When Sr2MgCrO6 [I4/m] is calculated with PBEsol, the a-axis length is 5.423 Å, the unit cell dimension c is 7.728 Å, the mass density is 5.079 g/cc and the mean NN distance is 2.000 Å.
When AlCaGaS2Se2 [#4] (biaxial ε∥ = +1.6%, (010) plane) is calculated with r2SCAN, the a-axis length is 7.082 Å, the lattice constant b is 7.594 Å, the unit cell dimension c is 7.088 Å, the mass density is 3.389 g/cc, the mean NN distance is 2.390 Å and the longest Ga–X distance (X = first-shell neighbor) is 2.444 Å.
We ran r2SCAN on ordered Cd0.2Hg0.8Te [#82] and found that its a-axis length is 10.39 Å, its unit cell dimension c is 6.570 Å, its mass density is 7.271 g/cc and its mean NN distance is 2.843 Å.
When GeSi2 [#141] is calculated with r2SCAN, the a-axis length is 3.898 Å, the unit cell dimension c is 16.49 Å, the mass density is 3.416 g/cc, the mean NN distance is 2.372 Å, the smallest first-neighbour distance of silicon is 2.360 Å and the longest Si–X distance (X = first-shell neighbor) is 2.397 Å.
When AuGaSe2 [I-42m] is calculated with r2SCAN, the a-axis length is 5.647 Å, the unit cell dimension c is 13.40 Å, the mass density is 6.598 g/cc, the mean NN distance is 2.428 Å and the average bond length from Se to its 3 closest atoms is 2.469 Å.
We ran PBEsol on Al2MnTi [#123] and found that its a-axis length is 2.772 Å, its unit cell dimension c is 7.401 Å, its mass density is 4.576 g/cc, its mean NN distance is 2.625 Å and its average bond length from Al to its 12 closest atoms is 2.723 Å.
When Na2Pb2S3 [#12] (ε_[001] = +0.75%, uniaxial) is calculated with r2SCAN, the a-axis length is 14.03 Å, the lattice constant b is 4.300 Å, the unit cell dimension c is 7.146 Å, the mass density is 4.577 g/cc, the mean NN distance is 2.686 Å and the smallest first-neighbour distance of sulfur is 2.671 Å.
When AgBHg2Se4 [#82] (biaxial ε∥ = +0.8%, (001) plane) is calculated with r2SCAN, the a-axis length is 5.855 Å, the unit cell dimension c is 11.32 Å, the mass density is 7.151 g/cc, the mean NN distance is 2.306 Å, the smallest first-neighbour distance of mercury is 2.675 Å and the longest Hg–X distance (X = first-shell neighbor) is 2.748 Å.
We ran HSE06 on SiGe7 [P-4m2] (-2% uniaxial strain along [110]) and found that its a-axis length is 3.971 Å, its unit cell dimension c is 11.34 Å, its mass density is 4.986 g/cc, its mean NN distance is 2.434 Å, its smallest first-neighbour distance of germanium is 2.412 Å and its longest Ge–X distance (X = first-shell neighbor) is 2.450 Å.
When MoP4TaW2 [#187] is calculated with r2SCAN, the a-axis length is 3.253 Å, the unit cell dimension c is 12.89 Å, the mass density is 10.81 g/cc and the mean NN distance is 2.465 Å.
When Ge5Si2C [Cmm2] (at 16 GPa) is calculated with r2SCAN, the a-axis length is 7.204 Å, the lattice constant b is 7.232 Å, the unit cell dimension c is 5.090 Å, the mass density is 5.402 g/cc, the mean NN distance is 2.082 Å and the smallest first-neighbour distance of carbon is 1.921 Å.
When KHI2 [I4/mcm] (+3% biaxial strain in the (001) plane) is calculated with r2SCAN, the a-axis length is 8.286 Å, the unit cell dimension c is 8.460 Å, the mass density is 3.361 g/cc, the mean NN distance is 2.377 Å, the smallest first-neighbour distance of potassium is 3.752 Å and the longest K–X distance (X = first-shell neighbor) is 3.752 Å.
We ran r2SCAN on AsCa4NTe [#63] and found that its a-axis length is 6.662 Å, its lattice constant b is 15.52 Å, its unit cell dimension c is 6.669 Å, its mass density is 3.629 g/cc and its mean NN distance is 2.600 Å.
When Ag2CdSnS2Se2 [C2] is calculated with r2SCAN, the a-axis length is 13.50 Å, the lattice constant b is 5.852 Å, the unit cell dimension c is 5.874 Å, the mass density is 5.301 g/cc, the mean NN distance is 2.503 Å and the conventional unit cell angle β is 115.4 degrees.
We ran HSE06 on ordered In0.5Ga0.25Al0.25P [#6] (ε_[010] = -3%, uniaxial) and found that its a-axis length is 7.026 Å, its lattice constant b is 3.898 Å, its unit cell dimension c is 7.045 Å, its mass density is 4.127 g/cc, its mean NN distance is 2.401 Å and its smallest first-neighbour distance of aluminum is 2.353 Å.
When AgPtW [#129] (biaxial ε∥ = -2.4%, (001) plane) is calculated with r2SCAN, the a-axis length is 2.721 Å, the unit cell dimension c is 12.68 Å, the mass density is 17.21 g/cc, the mean NN distance is 2.715 Å, the smallest first-neighbour distance of platinum is 2.712 Å and the longest Pt–X distance (X = first-shell neighbor) is 2.939 Å.
When ordered In0.25Al0.75N [#156] (pressurized to 16 GPa) is calculated with r2SCAN, the a-axis length is 3.123 Å, the unit cell dimension c is 10.23 Å, the mass density is 4.840 g/cc, the mean NN distance is 1.867 Å, the smallest first-neighbour distance of nitrogen is 1.824 Å and the longest N–X distance (X = first-shell neighbor) is 2.029 Å.
When Al2GaN3 [#156] (pressurized to 4.5 GPa) is calculated with r2SCAN, the a-axis length is 3.099 Å, the unit cell dimension c is 7.594 Å, the mass density is 4.356 g/cc, the mean NN distance is 1.884 Å, the smallest first-neighbour distance of gallium is 1.917 Å and the longest Ga–X distance (X = first-shell neighbor) is 1.946 Å.
When Co4Ga3Mn [#166] (biaxial ε∥ = -2.4%, (0001) plane) is calculated with r2SCAN, the a-axis length is 3.938 Å, the unit cell dimension c is 20.12 Å, the mass density is 9.215 g/cc, the mean NN distance is 2.407 Å, the smallest first-neighbour distance of manganese is 2.432 Å and the longest Mn–X distance (X = first-shell neighbor) is 2.533 Å.
We ran HSE06 on AgGa2NaTe4 [#82] and found that its a-axis length is 6.658 Å, its unit cell dimension c is 11.77 Å, its mass density is 4.968 g/cc, its mean NN distance is 2.706 Å, its smallest first-neighbour distance of tellurium is 2.627 Å and its longest Te–X distance (X = first-shell neighbor) is 2.999 Å.
When BiO4Rb2Sb [#5] (ε_[100] = -3%, uniaxial) is calculated with r2SCAN, the a-axis length is 7.831 Å, the lattice constant b is 8.883 Å, the unit cell dimension c is 5.769 Å, the mass density is 5.583 g/cc, the mean NN distance is 2.227 Å and the smallest first-neighbour distance of bismuth is 2.083 Å.
We ran r2SCAN on B5P2AsBi2 [C2] (at 5 GPa) and found that its a-axis length is 10.88 Å, its lattice constant b is 4.888 Å, its unit cell dimension c is 7.690 Å, its mass density is 6.960 g/cc, its mean NN distance is 2.029 Å and its smallest first-neighbour distance of bismuth is 2.288 Å.
When unstrained BaS2 (YbS2 type, C2/c) is measured, the density is 3.84 g/cm³ (single crystal, X-ray density, X-ray diffraction). We ran HSE06 on BaS2 [#71] (biaxial ε∥ = +3.6%, (010) plane) and found that its a-axis length is 5.585 Å, its lattice constant b is 5.463 Å, its unit cell dimension c is 6.263 Å, its mass density is 3.501 g/cc, its mean NN distance is 2.474 Å and its smallest first-neighbour distance of sulfur is 2.089 Å.
We ran r2SCAN on SbCrF6 [R-3] (remark: doubtful: two programs disagree under PBEsol) and found that its a-axis length is 5.270 Å.
When CsI2K2ORb [#107] is calculated with HSE06, the a-axis length is 5.454 Å, the unit cell dimension c is 18.65 Å, the mass density is 3.392 g/cc and the mean NN distance is 3.012 Å.
Experiment gives GeMgO3 (R-3) a = 4.932, c = 13.723 Å (ilmenite, 40 K, X-ray powder diffraction) and a density of 4.97 g/cm³ (ilmenite). When ilmenite-type GeMgO3 [#148] is calculated with rev-vdW-DF2, the a-axis length is 4.984 Å, the unit cell dimension c is 13.80 Å, the mass density is 4.866 g/cc, the mean NN distance is 1.910 Å and the closest interatomic contact involving magnesium is 2.027 Å.
We ran r2SCAN on CoNi5 [#123] and found that its a-axis length is 2.453 Å, its unit cell dimension c is 10.52 Å, its mass density is 9.244 g/cc and its mean NN distance is 2.453 Å.
We ran r2SCAN on N3Sc2Ti [#139] and found that its a-axis length is 3.117 Å, its unit cell dimension c is 13.17 Å, its mass density is 4.668 g/cc and its mean NN distance is 2.146 Å.
We ran r2SCAN on In2GaAlN4 [P-42m] (-2% biaxial strain in the (001) plane) and found that its a-axis length is 4.597 Å, its unit cell dimension c is 4.870 Å, its mass density is 6.169 g/cc, its mean NN distance is 1.968 Å, its smallest first-neighbour distance of aluminum is 1.901 Å and its longest Al–X distance (X = first-shell neighbor) is 1.901 Å.
We ran r2SCAN on In4Al2P3Sb3 [P3m1] (+0.8% uniaxial strain along [11-20]) and found that its a-axis length is 4.313 Å, its unit cell dimension c is 21.14 Å, its mass density is 4.710 g/cc, its mean NN distance is 2.574 Å, its smallest first-neighbour distance of aluminum is 2.364 Å and its longest Al–X distance (X = first-shell neighbor) is 2.670 Å.
When BeSeTe4Zn4 [#44] is calculated with r2SCAN, the a-axis length is 4.196 Å, the lattice constant b is 4.196 Å, the unit cell dimension c is 29.70 Å, the mass density is 5.460 g/cc, the mean NN distance is 2.545 Å and the smallest first-neighbour distance of zinc is 2.495 Å.
Experiment gives unstrained NiZr2 (I4/mcm) a density of 7.234 g/cm³ (single crystal, 293 K). Experiment gives unstrained NiZr2 (tetragonal, I4/mcm) a = 6.425, c = 5.299 Å (X-ray diffraction). When CuAl2-type NiZr2 (ε_[110] = +0.75%, uniaxial) is calculated with r2SCAN, the a-axis length is 6.476 Å, the unit cell dimension c is 5.237 Å, the mass density is 7.293 g/cc, the mean NN distance is 2.708 Å, the smallest first-neighbour distance of zirconium is 2.742 Å and the longest Zr–X distance (X = first-shell neighbor) is 3.445 Å.